Calculated properties

Sr3SiO (space group Imma), +1% biaxial strain in the (100) plane
functional: PBEsol
cell volume per atom: 25.2 Å^3/atom
experiment: unstrained Sr3SiO (Pnma): volume 25.54 Å³/atom (diffraction)

Co1 Ni1 Pd2 Si4 (space group No. 6)
functional: MACE-MPA-0 (machine-learned potential)
cell volume per atom: 13.3 Å^3/atom

Co5 Cu1 (space group No. 10), +3% (010) biaxial strain
functional: MEAM (force field)
cell volume per atom: 11.7 Å^3/atom

P1 Sc2 Se1 (space group No. 59), +1.5% (001) biaxial strain
functional: r2SCAN
cell volume per atom: 20.0 Å^3/atom

As2 B2 N1 Sb1 (space group No. 44), under 2 GPa
functional: r2SCAN+D3(BJ)
cell volume per atom: 14.7 Å^3/atom

B4 Cr1 Ti1 (space group No. 191)
functional: r2SCAN
cell volume per atom: 8.0 Å^3/atom

Cr1 Ni1 Pd1 Pt1 (space group No. 10)
functional: PBEsol
remark: not the ground state
cell volume per atom: 13.4 Å^3/atom

Al1 Ca6 O2 Sn1 (space group No. 225)
functional: r2SCAN
cell volume per atom: 22.5 Å^3/atom

Co1 Si1 Zr1 (space group No. 62), +3% (100) biaxial strain
functional: PET-OMAD-S (machine-learned potential)
cell volume per atom: 14.9 Å^3/atom

Ga3 S1 Se2 (space group No. 71)
functional: PBEsol
cell volume per atom: 19.2 Å^3/atom

Ti2TaV3C4 (space group P-3m1)
functional: r2SCAN
cell volume per atom: 11.6 Å^3/atom

orthorhombic AgCNS (space group No. 58)
functional: PBEsol
cell volume per atom: 19.6 Å^3/atom
experiment: volume 20.16 Å³/atom (diffraction)

F1 K2 N2 (space group No. 12)
functional: r2SCAN
remark: doubtful: two programs disagree under PBEsol
cell volume per atom: 18.3 Å^3/atom

Au7 Ni2 (space group No. 162), -1.5% strain applied along the [1-100] axis
functional: SevenNet-l3i5 (machine-learned potential)
cell volume per atom: 16.9 Å^3/atom

Co4 Ge3 Nb4 Si1 (space group No. 215)
functional: PET-OMat-S (machine-learned potential)
cell volume per atom: 15.4 Å^3/atom

Hg1 Se1 Sn2 Te2 (space group No. 139)
functional: HSE06
cell volume per atom: 29.7 Å^3/atom

Ge4 Ni3 Pt1 Rh4 (space group No. 215), under 3 GPa
functional: PBEsol
cell volume per atom: 14.4 Å^3/atom

Hf6WSi (space group Pm-3)
functional: r2SCAN
cell volume per atom: 19.8 Å^3/atom

C18H12N6NiS4 (space group P-1), at 1 GPa
functional: rVV10
cell volume per atom: 11.7 Å^3/atom
experiment: C18H12N6NiS4 (P-1) at ambient pressure: volume 12.39 Å³/atom (15 K, diffraction)

C₈H₂₄Cl₂AgN₄O₈ (space group P1̄, no. 2)
functional: r2SCAN+rVV10
cell volume per atom: 8.8 Å^3/atom

VCd3 (space group Pm-3m)
functional: LAK
cell volume per atom: 21.6 Å^3/atom

O6 Ru1 Ti2 (space group No. 149), +1.5% (0001) biaxial strain
functional: r2SCAN
cell volume per atom: 10.5 Å^3/atom

CoPt6Ni (space group P4/mmm)
functional: LDA
cell volume per atom: 13.7 Å^3/atom

Se1 Te1 (space group No. 225)
functional: r2SCAN-L
cell volume per atom: 27.5 Å^3/atom